Calculated properties

With DFT-PBEsol, we obtain for orthorhombic BaSeI (Immm) (keeping the BaTeI lattice) (remark: without LO-TO splitting) a highest-frequency Γ mode without LO–TO splitting of 280 cm^-1.
Calculations on WNb (P21/m) with DFT-PBEsol yield a cell volume per atom of 16 Å³ per atom.
With optB86b-vdW, we obtain for orthorhombic AlGa$_2$Sr$_2$ (Immm) a DOS near E$_F$ (about ±0.2 eV) of 0.703 states/eV per atom.
With DFT-HSE06, we obtain for NaSrRhF6 (P312) (remark: doubtful) a m$_e$* of 4.14 m_e.
With r2SCAN+D3(BJ), we obtain for GeBiF5 (C2/c) a computed minimum direct energy gap of 3.507 eV.
Calculations on VS2 (R-3m) (+1.6% biaxial strain in the (0001) plane) with DFT (LDA) yield a net spin moment of 0.0 μB per atom.
With HISS, we obtain for Sc2CoIn (P4/mmm) (-1.5% biaxial strain in the (100) plane, other dimensions held) a net spin moment of 0.3 μB per atom.
Calculations on triclinic GaInCdTe$_2$S$_2$ (P1) (keeping the ZnInGaTe$_2$S$_2$ lattice) with DFT-HSE06 yield a computed E$_g$ of 1.9 eV.
With optPBE-vdW, we obtain for rhombohedral In$_2$Zn$_2$MgO$_6$ (R3m) (remark: doubtful) an orientationally averaged effective hole mass (harmonic average) of 1.723 m_e.
Calculations on monoclinic Zn$_2$HgS$_3$ (C2) with PET-OMat-S (machine-learned potential) yield a cell volume per atom of 20 Å³ per atom.
With LDA (VWN)+SOC, we obtain for cubic TaTi$_3$N (Pm$\bar{3}$m) a computed E$_g$ of 0.0 eV.
With DFT-r2SCAN, we obtain for tetragonal hafnium dihydride a bulk modulus K of 157 GPa.
Calculations on tetragonal ordered Sc$_{0.5}$In$_{0.5}$N (P$\bar{4}$m2) (+1.5% axial strain along [001] at fixed cross-section) with DFT-HSE06 yield a computed E$_g$ of 2.2 eV.
With DFT-HSE06, we obtain for hexagonal Sn$_2$MgFe$_3$ (P6/mmm) (remark: doubtful) an isotropic shear modulus μ (Hill approximation) of 43.92 GPa, a Hill-averaged Young's modulus of 109.3 GPa, an elastic stiffness constant C$_{11}$ of 136.9 GPa, an elastic stiffness constant C$_{12}$ of 43.41 GPa, an elastic stiffness constant C$_{13}$ of 22.76 GPa and an elastic stiffness constant C$_{33}$ of 192.7 GPa.
Calculations on anatase (titanium dioxide) (+1% (100) biaxial strain) with DFT-PBEsol yield a wavenumber of the lowest-lying optical phonon at the Brillouin zone centre (negative if imaginary) of 122.7 cm^-1, a Tr(κ$_L$)/3 at 300 K of 8.699 W/mK, an in-plane (⊥ c) lattice thermal conductivity at 300 K of 10.47 W/mK, a c-axis κ$_{lat}$ at 300 K of 5.153 W/mK and an isotopically pure lattice thermal conductivity κ$_{pure}$ at 300 K, averaged over x, y and z of 8.724 W/mK. Experimentally, TiO2 (I41/amd) has a thermal conductivity of 13.9 W/(m K) (film, 345 nm, in the basal plane, 295 K, beam-offset time-domain thermoreflectance) and a thermal conductivity of 4.3 W/(m K) (film, 345 nm, along c, 295 K, time-domain thermoreflectance). Experimentally, TiO2 (anatase, I41/amd) has a thermal conductivity of 5.7 W/(m K) (300 nm polycrystalline sputtered film, through-thickness, electrical conductivity below 3 S/m, pulsed light heating thermoreflectance).
Calculations on NiPtF6 (R-3) with LAK (remark: doubtful: it includes the strain energy of another functional's geometry) yield a formation energy from the elements of -2.0 eV atom⁻¹.
With r2SCAN+D3(BJ), we obtain for rhombohedral Be$_2$RbBO$_3$F$_2$ (R32) a wavenumber of the lowest-lying optical phonon at the Brillouin zone centre (negative if imaginary) of 77.28 cm^-1, an average high-frequency dielectric constant of 2.184, a directionally averaged long-wavelength refractive index of 1.478 and a refractive index difference n$_e$ − n$_o$ of -0.072. In experiments on it, the size of the birefringence is 0.073 (at 694.3 nm).
Calculations on cubic GaMn$_2$Ti (Fm$\bar{3}$m) (+1.2% (001) biaxial strain) with MACE-MPA-0 (machine-learned potential) yield a strain energy E$_s$ of 2.073 meV/atom and an average in-plane stress (tensile positive) of 2.013 GPa.
Calculations on tetragonal Al$_4$Sc$_5$La (P4/mmm) with DFT-PBEsol yield a DOS near E$_F$ (about ±0.2 eV) of 0.589 states/eV per atom, an isotropic shear modulus μ (Hill approximation) of 40.62 GPa, a Hill-averaged Young's modulus of 100.7 GPa, an elastic stiffness constant C$_{11}$ of 94.53 GPa, an elastic stiffness constant C$_{12}$ of 44.98 GPa and an elastic stiffness constant C$_{13}$ of 54.94 GPa.
With DFT-r2SCAN, we obtain for BeZnS2 (I-42d) a cell volume per atom of 17 Å³ per atom.
Calculations on MnPb (P213) with DFT-HSE06 yield a DOS near E$_F$ (about ±0.2 eV) of 0.539 states/eV per atom, a spin polarization near the Fermi level of -32.93 % and a largest atomic spin magnetic moment of 4.521 μB.
With DFT-PBEsol, we obtain for tetragonal Al$_2$Cu$_2$NiRhTa$_2$ (P$\bar{4}$m2) an elastic stiffness constant C$_{33}$ of 229.2 GPa, an elastic stiffness constant C$_{44}$ of 96.17 GPa, a Poisson's ratio (Voigt–Reuss–Hill average) of 0.381, a longitudinal wave velocity of the polycrystalline aggregate of 5.039 km/s, a transverse sound velocity v$_t$ of the polycrystalline aggregate of 2.209 km/s and a θ$_D$^el of 309.6 K.
With DFT-PBEsol, we obtain for CsNaZnS2 (I-4m2) an elastic stiffness constant C$_{13}$ of 15.50 GPa, an elastic stiffness constant C$_{33}$ of 38.51 GPa, an elastic stiffness constant C$_{44}$ of 11.82 GPa, a Poisson's ratio (Voigt–Reuss–Hill average) of 0.268, a longitudinal wave velocity of the polycrystalline aggregate of 3.558 km/s and a transverse sound velocity v$_t$ of the polycrystalline aggregate of 2.003 km/s.
Calculations on trigonal BiMgKBr$_6$ (P312) with HLE17 yield a computed minimum direct energy gap of 4.108 eV.